Calculated properties

MgCd4HgSe3S3 in Cm
functional: PBEsol
enthalpy of formation: -0.63 eV/atom

MgZnO2 in R3m
functional: BLYP
calculated E_g (direct): 1.702 eV
observed: MgZnO2 (alloy, P63mc): band gap 4.5 eV (film)

(100)-oriented ordered Ga0.5Al0.5 surface in Aem2, orthorhombic, 4.6 Å film
functional: r²SCAN+D3(BJ)
N(E) within ~0.2 eV of E_F: 0.460 states/eV per atom

(11-20)-oriented ordered GaP0.5Sb0.5 surface in P3m1, trigonal, 4.1 Å film
functional: PBEsol
CBM depth below vacuum: 3.88 eV

MgAgSb (magnesium silver antimonide) in F-43m, cubic
functional: PBEsol
N(E) within ~0.4 eV of E_F: 0.154 states/eV per atom

(10-10)-oriented NiAs-type AuSn surface, 7.6 Å film
functional: r²SCAN+D3(BJ)-ATM
work function φ: 4.28 eV

AlN (aluminum nitride), (10-10) surface, 13.5 Å film
functional: PBE0@PBE
ionization potential (IP): 6.96 eV
observed: AlN (P63mc): ionisation energy 9.5 eV (air-exposed epitaxial film, unchanged after sputter and anneal, synchrotron ARUPS)

Sn2PtS3Se3, neutral S antisite on the Sn site (next to 3 S and 3 Se) in a sheet, 27-atom cell
functional: PBE
remark: doubtful
ionization potential (IP): 5.66 eV